Computed values

* Mg2TiIr5B2 in P4/mbm, No. 127: PBEsol, at 300 K with vibrations atomic volume at 300 K with phonon contributions (PBEsol) 13.16 Å³ per atom
* orthorhombic MoB: PBEsol, at 300 K with vibrations atomic volume at 300 K with phonon contributions (PBEsol) 10.25 Å³ per atom [experiment: MoB (I41/amd): volume 10.23 Å³/atom (diffraction)]
* NaHoIn6 in Fm-3m, No. 225: PBEsol, at 300 K with vibrations atomic volume at 300 K with phonon contributions (PBEsol) 24.44 Å³ per atom
* RbNaO in P4/nmm: PBEsol, at 300 K with vibrations atomic volume at 300 K with phonon contributions (PBEsol) 18.36 Å³ per atom
* TbRu2P2 in I4/mmm, No. 139: PBEsol, at 300 K with vibrations atomic volume at 300 K with phonon contributions (PBEsol) 15.42 Å³ per atom
* PrRu2B2 in Fddd, No. 70: PBEsol, at 300 K with vibrations atomic volume at 300 K with phonon contributions (PBEsol) 14.75 Å³ per atom
* Tl3PbBi in I4mm, No. 107: PBEsol, at 300 K with vibrations atomic volume at 300 K with phonon contributions (PBEsol) 30.22 Å³ per atom
* HoIrGe2 in Immm, No. 71: PBEsol, at 300 K with vibrations atomic volume at 300 K with phonon contributions (PBEsol) 18.57 Å³ per atom [experiment: volume 18.65 Å³/atom (diffraction)]
* NaMgGa4 in P-6m2: PBEsol, at 300 K with vibrations atomic volume at 300 K with phonon contributions (PBEsol) 19.47 Å³ per atom
* LiYbGa4 in P-6m2, No. 187: PBEsol, at 300 K with vibrations atomic volume at 300 K with phonon contributions (PBEsol) 18.17 Å³ per atom
* Zr3Tc3Si2B in P-62m, No. 189: PBEsol, at 300 K with vibrations atomic volume at 300 K with phonon contributions (PBEsol) 15.02 Å³ per atom
* TmRh2P2 in P-3m1, No. 164: PBEsol, at 300 K with vibrations atomic volume at 300 K with phonon contributions (PBEsol) 16.47 Å³ per atom
* Ba2Bi3 in Immm: PBEsol, at 300 K with vibrations atomic volume at 300 K with phonon contributions (PBEsol) 38.18 Å³ per atom [experiment: volume 38.43 Å³/atom (293 K, diffraction)]
* Ti2AlN in P63/mmc: PBEsol, at 300 K with vibrations atomic volume at 300 K with phonon contributions (PBEsol) 13.00 Å³ per atom